First-principles data

| Formula | Space group | Case | Theory | Remark | Volume [Å^3/atom] | measured |
|---|---|---|---|---|---|---|
| Cs3AuBr2 | I4/mmm | - | hybrid DFT (HSE06) | - | 50 | - |
| In4AlAs4Sb | R3m | - | DFT (r2SCAN) | - | 29 | - |
| trigonal Nb2WTaC4 | P3m1 | - | SOGGA | - | 11 | - |
| trigonal Ge2S2SeTe | P3m1 | - | r2SCAN+rVV10 | - | 22 | - |
| bcc SF6 | Im-3m | under an applied pressure of 2 GPa | r2SCAN+D3(BJ) | doubtful: two programs disagree under rVV10 | 12 | SF6 (C2/m) at ambient pressure: volume 12.64 Å³/atom (diffraction) |
| tetragonal Si2CGe | P-4m2 | uniaxially strained by -1.5% along [100] | DFT (r2SCAN) | - | 15 | - |
| tetragonal SnZnCu2Se4 | I-42m | uniaxially strained by -0.8% along [110] | PBEsol+U | - | 22 | unstrained SnZnCu2Se4 (I-42m): volume 22.93 Å³/atom (diffraction) |
| tetragonal Zr2Hf | I4/mmm | - | optB86b-vdW | - | 22 | - |